DFT results

r2SCAN predicts that kesterite copper zinc tin sulfide has a calculated direct band gap of 0.507 eV.

HSE06@PBE gives Hf₃Si₃N₈ in R3 a calculated direct band gap of 4.087 eV.

HSE06@PBE gives ordered Sn₀.₅Si₀.₅O₂ in P2₁/c ((001)-plane biaxial strain: -1.2%) a calculated direct band gap of 4.228 eV.

Measurements on unstrained BaCd2P2 (P-3m1) find a band gap of 1.51 eV (extrapolated with Varshni's formula, for 0 K, by photoluminescence). HSE06 gives BaCd₂P₂ in P3̄m1 (in the BaCd₂As₂ lattice) a calculated direct band gap of 1.080 eV.

HSE06@PBE gives ordered Cs₀.₅K₀.₅AsF₆ in P1̄ a calculated direct band gap of 7.843 eV.

Experiment gives GaAl2N3 (alloy, P63mc) a band gap of 4.87 eV (film, optical transmittance and reflectance). GW (G0W0@PBE) gives GaAl₂N₃ in P3m1 a calculated direct band gap of 3.962 eV.

When SiC (cubic, F-43m) is measured, the smallest direct gap is 6.0 eV (300 K). rSCAN predicts that 2H-silicon carbide in P6₃mc has a calculated direct band gap of 4.483 eV.

PBEsol+SOC predicts that a nanosheet of ZrTi₂SnS₈ (ε_biax = +1% in plane) has a calculated direct band gap of 0.565 eV.

HSEsol predicts that K₂Sb₂ZrS₆ in P3̄ has a calculated direct band gap of 2.214 eV.

HSE06@PBE gives MgCd2Zn3O6 in Cm (+3.6% biaxial strain in the (100) plane) a calculated direct band gap of 2.025 eV.

optB86b-vdW predicts that SnSi5C6 in Cm (-2.4% biaxial strain in the (001) plane) has a calculated direct band gap of 2.574 eV.

HSEsol gives ordered Zr₀.₅Ti₀.₅S₂ in Pmmn a calculated direct band gap of 1.532 eV.

In the lab, MgGeN2 (Pna21) shows a band gap of 4.28 eV (film, optical transmittance). WC gives MgGeN₂ (magnesium germanium nitride) in P3m1 (+3% [0001] uniaxial strain, lateral dimensions fixed) a calculated direct band gap of 0.184 eV.

rSCAN predicts that ScSi₂TaO₈ in I4̄m2 ((110)-plane biaxial strain: +0.75%) has a calculated direct band gap of 4.392 eV.

HSE06@PBE gives Na₂LaYO₄ in C2/m (under uniaxial strain of -2% in the [100] direction) a calculated direct band gap of 5.779 eV.

PBEsol0 predicts that YBiAl₂O₆ in I4̄2m has a calculated direct band gap of 4.443 eV.

HSE06 predicts that ordered Hf₀.₅Ti₀.₅O₂ in Pmc2₁ has a calculated direct band gap of 4.635 eV.

vdW-DF2 gives Ba₂ZnB₆O₁₂ in R3̄ a calculated direct band gap of 5.251 eV.

In experiments on MgSiN2 (Pna21), the smallest direct gap is 6.35 eV (film, optical transmittance). PBEsol gives chalcopyrite magnesium silicon nitride in I4̄2d (at 5 gigapascals) a calculated direct band gap of 3.722 eV.

GW (G0W0@PBEsol) gives Ga₂AlP₃ in I4̄m2 ((001)-plane biaxial strain: -1.6%) a calculated direct band gap of 2.552 eV.

r2SCAN+rVV10 gives CdSnGe₂O₄ in I4mm a calculated direct band gap of 1.079 eV.

Experimentally, unstrained SiO2 (P42/mnm) has an optical gap of 8.75 eV (single crystal, 290 K, optical absorption threshold). SCAN gives SiO₂ (silicon dioxide) in P6₂22 (+2% equibiaxial strain in (101̄0), other strain components zero) a calculated direct band gap of 6.229 eV.

HSE06@PBE predicts that Bi₂WO₆ (BWO) in Aea2 (under uniaxial strain of -0.8% in the [001] direction) has a calculated direct band gap of 3.309 eV.

LDA gives In₃B₅N₈ in Pmm2 a calculated direct band gap of 0.376 eV.